DFT results

MS2 run on calcium hexaboride (Pm3̄m) finished: bulk modulus B_0 = 158 GPa [measured: bulk modulus 170 GPa (powder, synchrotron XRD in a diamond anvil cell at room temperature)]
revPBE+D3 run on SrHI3O9 (P21/c) finished: atomic volume = 15.1 Å3/atom
PET-OMat, Reuss's bound at 300 K, on a structure that the potential relaxed and DFT didn't run on manganese aluminate spinel (Fd3̄m) finished: bulk modulus B_0 = 168 GPa [measured: bulk modulus 200 GPa (single crystal, Brillouin scattering)]
vdW-DF2 run on Fe₂BP₃O₁₂ (P6₃/m) finished: site-resolved spin magnetic moment of Fe = 3.76 μ_B
rVV10 run on B1 lanthanum monosulfide finished: atomic volume = 26.0 Å3/atom [measured: volume 25.08 Å³/atom (diffraction)]
B3LYP run on cesium manganese bromide (P6₃/mmc) (remark: in its own antiferromagnetic order) finished: net magnetic moment μ = 0.00 μ_B/atom
SCAN run on GaV4S8 (F-43m) finished: isotropic shear modulus = 49.7 GPa, Young's modulus (isotropic average) = 124 GPa, aggregate Poisson's ratio = 0.244, C11 = 138 GPa, C12 = 51.8 GPa, C13 = 51.8 GPa
PBE run on sursassite Mn₂Al₃Si₃O₁₁(OH)₃ finished: atomic volume = 9.4 Å3/atom [measured: volume 9.33 Å³/atom (diffraction)]
PBE+D3 run on lithium zinc germanide (Li₂ZnGe) (F4̄3m) finished: calculated electronic band gap = 0.00 eV
mBJ run on Cs2AgSbCl6 double perovskite (Fm-3m), on the r2SCAN+rVV10 structure finished: calculated smallest direct band-gap energy E_g,dir = 3.10 eV
r2SCAN run on strontium hexaboride (Pm3̄m) finished: formation energy from the elements = -0.53 eV per atom [measured: formation enthalpy -50.4 kcal/mol (298 K)]
r²SCAN0 run on skutterudite LaRu₄Sb₁₂ finished: isotropic shear modulus = 61.0 GPa, Young's modulus (isotropic average) = 156 GPa, aggregate Poisson's ratio = 0.277, C11 = 236 GPa, C12 = 56.5 GPa, C13 = 56.5 GPa [measured: C11 167.6 GPa (single crystal, 77 K, ultrasound)]
vdW-DF2 run on calcium magnesium silicide (Pnma) finished: longitudinal sound velocity = 6.65 km s⁻¹, transverse speed of sound = 4.13 km s⁻¹, Debye temperature T_D = 472 K
PBEsol run on tetragonal FeTe (P4/nmm) finished: lattice parameter a = 3.584 Å, unit cell dimension c = 6.374 Å [measured: a = 3.829, c = 6.288 Å (C38)]
r²SCAN0 run on lead(II) oxide (P4/nmm) finished: lattice parameter a = 3.942 Å, unit cell dimension c = 5.445 Å [measured: a = 3.972, c = 5.018 Å]
HSEsol run on rock-salt MgS (Fm-3m) finished: ω_TO(Γ) = 245 cm⁻¹ [measured: zone-centre TO phonon 237 cm⁻¹ (NaCl type)]
AM05 run on tetragonal CsAuCl₃ perovskite (I4/mmm) finished: lattice parameter a = 7.513 Å, unit cell dimension c = 11.160 Å [measured: a = 7.49, c = 10.87 Å (tetragonal perovskite superlattice)]
PBEsol run on intermetallic Th₇Rh₃ (P6₃mc) finished: atomic volume = 26.3 Å3/atom [measured: volume 27.40 Å³/atom (diffraction)]
LAK run on ThCr2Si2-type LaPd₂As₂ finished: longitudinal sound velocity = 4.30 km s⁻¹, transverse speed of sound = 2.20 km s⁻¹, Debye temperature T_D = 267 K [measured: Debye temperature 261 K (ThCr2Si2 type, collapsed tetragonal, calorimetric)]
HSE06 run on chalcopyrite silver indium telluride finished: calculated electronic band gap = 0.99 eV [measured: band gap 1.03 eV]
HSE06 run on spinel zinc manganite finished: formation energy from the elements = -1.85 eV per atom [measured: formation enthalpy -1337 kJ/mol (hetaerolite, 298.15 K)]
PET-OMat (a learned potential that was trained on PBE), at its own relaxed structure and not DFT's run on antimony trifluoride (Ama2) finished: formation energy from the elements = -2.34 eV per atom [measured: formation enthalpy -915.5 kJ/mol (orthorhombic, 298 K)]
vdW-DF2 run on lacunar spinel GaV₄Se₈ (F4̄3m) finished: site-resolved spin magnetic moment of V = 1.23 μ_B
r²SCAN0 run on rhombohedral Sb2Te3 (R-3m) finished: isotropic shear modulus = 12.9 GPa, Young's modulus (isotropic average) = 32.3 GPa, aggregate Poisson's ratio = 0.250, C11 = 73.0 GPa, C12 = 19.6 GPa, C13 = 9.7 GPa [measured: shear modulus 18 GPa (polycrystal, 300 K, resonant ultrasound), Young's modulus 45 GPa (polycrystal, 300 K, resonant ultrasound)]
G0W0 from r²SCAN, plus r²SCAN's shift by spin-orbit coupling run on Tl2BiP2S7 (C2/c), on the r2SCAN+rVV10 structure finished: calculated smallest direct band-gap energy E_g,dir = 2.72 eV
AM05 run on Ba5Ta4O15 (P-3m1) finished: calculated smallest direct band-gap energy E_g,dir = 3.15 eV
r²SCAN+D3 run on intermetallic ZrPd (Cmcm) finished: atomic volume = 18.7 Å3/atom
revTPSS run on face-centered cubic palladium finished: C33 = 242 GPa, C44 = 91.8 GPa, C66 = 91.8 GPa [measured: C44 71.7 GPa (fcc, 298 K)]
DD-RSH-CAM with spin-orbit coupling run on Li2ZnSnSe4 (Pc), on the r2SCAN structure finished: calculated electronic band gap = 3.14 eV [measured: band gap 1.87 eV (monoclinic)]
PBE run on xenotime terbium phosphate finished: bulk modulus B_0 = 134 GPa
AM05 run on Nd3Ni13B2 (P6/mmm) finished: atomic volume = 12.7 Å3/atom [measured: volume 13.14 Å³/atom (diffraction)]
HSE06 run on PdIn (Pm-3m) finished: lattice parameter a = 3.270 Å [measured: a = 3.249 Å (B2)]